formula	symmetry	system	method	volume per atom [Å3/atom]	lab value
Co2FeSi	Fm-3m	-	r2SCAN+rVV10	11	-
orthorhombic SnV₂O₅	No. 59	-	r2SCAN+U+rVV10	12	-
hexagonal Na₂HgGe	No. 194	-	r2SCAN+rVV10	23	-
hexagonal TiC₆	No. 191	-	r²SCAN	9	-
Mn3PtSb2	I-42d	-	r²SCAN	20	-
MnFe7	Im-3m	-	r²SCAN	12	-
trigonal Ge₅Te₃	No. 164	-	r2SCAN+rVV10	27	-
orthorhombic Ti₂WO₆	No. 31	-	r2SCAN+U	11	-
monoclinic Nb₅N₄	No. 8	-	r²SCAN	12	-
Co12Pd4N3	I4/mmm	-	r²SCAN	11	-
hexagonal CdPo	No. 186	-	GGA-PBEsol	37	CdPo (F-43m): volume 37.01 Å³/atom (diffraction)
orthorhombic Ba₂FeCrO₅	No. 26	-	r2SCAN+U	16	-
LaF	P321	-	r2SCAN+rVV10	21	-
monoclinic SbAsS₃	No. 14	-	r2SCAN+rVV10	25	-
orthorhombic Ca₃SiSe₅	No. 62	-	r²SCAN	29	-
NiInC	I4/mmm	-	r²SCAN	16	-
orthorhombic Al₂CO	No. 33	-	r²SCAN	11	-
tetragonal ZrMo₂Ga₄	No. 139	nonmagnetic calculation	r²SCAN	16	-
trigonal SrZnTe₂	No. 156	-	r²SCAN	34	-
Cu3ZrO4	P-1	-	r²SCAN	11	-
orthorhombic Bi₄O₅S	No. 41	-	r2SCAN+rVV10	18	-
monoclinic ZnHfMoO₆	No. 14	-	r²SCAN	11	-
monoclinic Hf₃Te	No. 12	-	r²SCAN	27	-
orthorhombic Sc₂S₃	No. 60	-	r2SCAN+rVV10	20	-
tetragonal Ni₂Pd₅Zn	No. 139	-	r²SCAN	14	-
trigonal AlGeTaO₆	No. 163	-	r2SCAN+U	10	-
monoclinic Y₂MoO₅(O₂)	No. 14	-	r2SCAN+rVV10	12	-
Mg2SbSe3F	P-3m1	-	r2SCAN+rVV10	23	-
rhombohedral Ba₅Mn₃Ru₂O₁₅	No. 166	-	r2SCAN+U	13	-
monoclinic LaHfNbO₅	No. 4	-	r2SCAN+rVV10	13	-
Ti4Mn4Al	R-3	-	r²SCAN	15	-
tetragonal WFe₄B₂P	No. 140	-	r²SCAN	11	-